DFT results

| Compound | Space group | Case | measured | Method | Remark | Calculated smallest direct gap [eV] |
|---|---|---|---|---|---|---|
| trigonal HfTiSi2C4 (11-20) surface | No. 156 | 6.5 Å film | - | GGA-PBE | - | 0.922 |
| PbBrI | R3m | sheet, 2 layers | - | HSE06@PBE | - | 3.329 |
| monoclinic Sr2CN2Cl2 (100) surface | No. 12 | 14.3 Å film | - | HSE06@PBE | - | 4.482 |
| CdS | - | thin film exposing the (110) face, about 15 Å thick | - | HSE06@PBE | - | 2.250 |
| orthorhombic Sb2Se3 | No. 62 | two-dimensional structure, 2 layers | bulk Sb2Se3 (orthorhombic, Pnma): smallest direct gap = 1.17 eV (298 K) | HSE06+D3(BJ) | - | 1.373 |
| rhombohedral HfSiC2 | No. 160 | - | - | HSE06@PBE | - | 2.115 |
| monoclinic WMo2S6 | No. 8 | two-dimensional structure, 1 layer | - | optB88-vdW | - | 1.820 |
| anti-CdCl2-type Cs2O | R-3m | (11-20) surface, 6.2 Å film | bulk Cs2O (R-3m): smallest direct gap = 2.2 eV (powder, 4.2 K, optical absorption) | HSE06@PBE | - | 2.069 |
| CuPt-ordered In0.5Ga0.5Sb (11-20) surface | - | 6.8 Å film | bulk In0.5Ga0.5Sb (alloy, F-43m): band gap = 0.43 eV | PBE+D3(BJ) | - | 0.464 |
| thortveitite-type In2Ge2O7 | - | - | band gap = 4.43 eV | HSE06@PBE | - | 3.440 |
| chalcopyrite CuAlSe2 (110) surface | - | 3.9 Å film | bulk CuAlSe2 (chalcopyrite, I-42d): band gap = 2.65 eV (110 K, direct) | HSE03 | - | 3.255 |
| rhombohedral graphite (C) | No. 166 | - | C (diamond, Fd-3m): smallest direct gap = 7.3 eV | LDA | doubtful: the gap is so narrow that the bands may be crossed or inverted | 0.032 |
| orthorhombic Li3PS2Se2 (110) surface | No. 42 | 14.4 Å film | - | HSE06@PBE | doubtful: the step to a band edge, which was taken from another method's bands, may not hold here | 3.189 |
| rhombohedral Be2PI | No. 160 | two-dimensional structure, 1 layer | - | PBEsol+SOC | - | 2.469 |
| rock-salt CsF | Fm-3m | (110) surface, 12.6 Å film | - | HSE06@PBE | - | 6.199 |
| monoclinic BaSnS2 (010) surface | No. 14 | 18.0 Å film | bulk BaSnS2 (monoclinic, P21/c): band gap = 2.4 eV | HSE06@PBE | - | 2.447 |
| α-quartz GeO2 | No. 154 | - | band gap = 6.6 eV (hexagonal, quartz type) | PBE0@PBE | - | 6.146 |
| tetragonal Ba2SnO4 (001) surface | No. 139 | 6.7 Å film | - | HSE06@PBE | - | 3.695 |
| monoclinic LiNH2O3 | No. 14 | two-dimensional structure, 2 layers | - | PBEsol+D3(BJ) | - | 2.517 |
| rock-salt MgO (001) surface | - | 12.6 Å film | bulk MgO (rock-salt, Fm-3m): band gap = 7.8 eV (approximate) | vdW-DF-cx | - | 3.867 |
| NaNbO2 | P63/mmc | - | - | PBE0@PBE | - | 3.019 |
| orthorhombic TiSnS4 (110) surface | No. 74 | 10.2 Å film | - | GGA-PBEsol | - | 0.722 |
| trigonal CaCd2P2 (11-20) surface | No. 164 | 6.5 Å film | bulk CaCd2P2 (P-3m1): band gap = 1.58 eV (powder, photoluminescence) | PBE0@PBE | - | 1.746 |
| hexagonal ordered InTe0.5Se0.5 | No. 186 | two-dimensional structure, 1 layer | - | LDA | - | 1.019 |